Calculated properties

Task: estimate the DFT (r2SCAN) result for the (100) surface of Ga4AlSb5 in Imm2 (6.6 Å film).
Answer: valence band maximum below the vacuum level 4.87 eV

Q: What does PBE+D3(BJ) give for a (10-10)-oriented wurtzite cadmium sulfide surface in P63mc, #186 (d_slab = 10.9 Å)?
A: The valence band maximum below the vacuum level is 5.95 eV.
Experiment gives CdS (P63mc) an ionisation energy of 7.21 eV.

Q: What does rVV10 give for a sheet of SnZnSSe in R3m (2 layers) (remark: doubtful)?
A: The valence band maximum below the vacuum level is 5.32 eV.

Task: estimate the PBE+rVV10L result for a (11-20)-oriented rhombohedral BAlAsSb surface in R3m, #160 (d_slab = 3.9 Å).
Answer: valence band maximum below the vacuum level 5.30 eV

Q: What does PBE+D3 give for a 2D sheet of rhombohedral BiSbSeTe2 in R3m, #160 (thickness 1 layer)?
A: The valence band maximum below the vacuum level is 5.13 eV.

Task: estimate the hybrid DFT (HSE06) result for a (11-20)-oriented surface of trigonal CdHgZnSe3 (cadmium mercury zinc selenide) in P3m1, #156 (d_slab = 6.3 Å).
Answer: valence band maximum below the vacuum level 6.10 eV

Task: estimate the hybrid DFT (HSE06) result for a 2D sheet of HfSnZr2O8 (hafnium tin zirconium oxide).
Answer: valence band maximum below the vacuum level 9.10 eV

Task: estimate the LAK result for a (11-20)-oriented surface of trigonal CaZn2P2 (calcium zinc phosphide) in P-3m1, #164 (d_slab = 8.0 Å).
Answer: valence band maximum below the vacuum level 4.49 eV
In the lab, CaZn2P2 (P-3m1) shows an ionisation energy of 5 eV (powder, photoelectron yield spectroscopy).

Q: What does PBE+D3(BJ) give for a sheet of Mo2SeS3 in Cm (2 layers) (remark: doubtful)?
A: The valence band maximum below the vacuum level is 5.31 eV.

Task: estimate the DFT (r2SCAN) result for the (11-20) surface of InAlAsSb in P3m1 (8.6 Å film).
Answer: valence band maximum below the vacuum level 5.31 eV

Task: estimate the DFT (PBEsol) result for a (11-20)-oriented trigonal AgGaSeTe surface in P3m1, #156 (d_slab = 9.6 Å).
Answer: valence band maximum below the vacuum level 5.27 eV

Q: What does DFT (PBEsol) give for a (100)-oriented orthorhombic Ga3PSb2 surface in Imm2, #44 (d_slab = 8.3 Å)?
A: The valence band maximum below the vacuum level is 4.79 eV.